DFT results

We ran SevenNet-l3i5 (machine-learned potential) on Sn₃TiS₄Se₄ (C2/m) and found that its bulk elastic modulus is 32 GPa.
We ran GGA-PBE on SbBPAs (R3m) (remark: doubtful: it includes the strain energy of another functional's geometry) and found that its enthalpy of formation is 0.2 eV per atom.
We ran MACE-MPA-0 (machine-learned potential) on Cu₂InGaO₄ (copper indium gallium oxide) (P6̄m2) and found that its enthalpy of formation is -1.3 eV per atom.
When TaWMo intermetallic (Fmm2) (+1.5% strain applied along the [100] axis) is calculated with GGA-PBE, the calculated band-gap energy is 0.0 eV.
When PtCoSe₂ (platinum cobalt selenide) (R3̄m) is calculated with GGA-PBEsol, the DOS within ~0.2 eV of EF is 0.777 states/eV per atom and the average Fermi velocity is 2.990 10⁵ m/s.
Experimentally, Co (Fm-3m) has a bulk modulus of 182 GPa (300 K). When fcc Co is calculated with r²SCAN, the bulk elastic modulus is 214 GPa.
When Ni2Cu3 (C2/m) (+0.75% biaxial strain in the (100) plane) is calculated with EAM (force field), the atomic volume is 12 A^3/atom.
When YSc₂Al₂N₅ (yttrium scandium aluminum nitride) (Immm) is calculated with r2SCAN+rVV10, the calculated direct band gap is 1.238 eV.